First-principles data

When Cu5PdP2As2 [No. 42] is calculated with DFT-LDA, the near-Fermi-level density of states (DOS, window half-width ≈ 0.4 eV) is 0.520 states/eV per atom.
When the (010) surface of HfZrSi2 [Pmc21] (5.2 Å film) is calculated with DFT (PBEsol), the vacuum work function is 4.0 eV.
We ran PET-OMat-S (machine-learned potential) on AgCuIn4 (110) [No. 67] (7.0 Å film) and found that its surface energy is 0.5 J/m^2.
We ran DFT (PBE) on a neutral vacant Nb site in NbWSe2S2 [No. 156] (24-atom cell) and found that its near-Fermi-level density of states (DOS, window half-width ≈ 0.4 eV) is 0.256 states/eV per atom.
When Cd2P3Cl (001) [No. 15] (11.3 Å film) is calculated with DFT (PBEsol), the EA is 5.0 eV.
When Pb2SeTe (110) [No. 26] (6.3 Å film) is calculated with DFT (PBEsol), the EA is 3.6 eV.
We ran AM05 on TiWO4 (100) [No. 119] (3.9 Å film) and found that its near-Fermi-level density of states (DOS, window half-width ≈ 0.2 eV) is 0.423 states/eV per atom.
When Hf8C5 [R-3m] is calculated with DFT (PBEsol), the a-axis length is 6.507 Å and the cell parameter along the c axis is 15.86 Å.
In experiments on undoped SiO2 (quartz, P3121), the band gap is 9.0 eV (approximate). When a N dopant on an O site in alpha-quartz silicon(IV) oxide (5.56% N) is calculated with DFT (PBE), the calculated maximum gap around the Fermi energy is 4.069 eV and the calculated highest occupied to lowest unoccupied eigenvalue gap is 0.931 eV.
We ran DFT (PBEsol) on Al2NP (11-20) [No. 160] (8.7 Å film) and found that its EA is 4.3 eV.
We ran PBE+D3 on wurtzite carborundum (10-10) (5.3 Å film, hydrogen-capped) and found that its ionization energy is 5.1 eV.
We ran DFT (r2SCAN) on Si5Ge3 [No. 8] and found that its ΔEf is 0.1 eV/atom.
When a S dopant on a P site in BaCd2P2 [No. 164] (1 in 12) is calculated with DFT (PBEsol), the ΔE_sub is -0.4 eV.
When a neutral H interstitial in Ti3Pt [Pm-3n] (32-atom cell) is calculated with DFT (PBE), the maximum host-atom displacement is 0.058 Å.
We ran PBE0@PBE on the (11-20) surface of CdZnS2 [R3m] (8.0 Å film) and found that its calculated Eg (direct) is 3.671 eV.
Experiment gives RhGe (Pnma) a formation enthalpy of -0.5897 eV/atom (direct synthesis calorimetry). When rhodium monogermanide [No. 62] is calculated with DFT (PBE) (remark: doubtful: it includes the strain energy of another functional's geometry), the ΔEf is -0.5 eV/atom.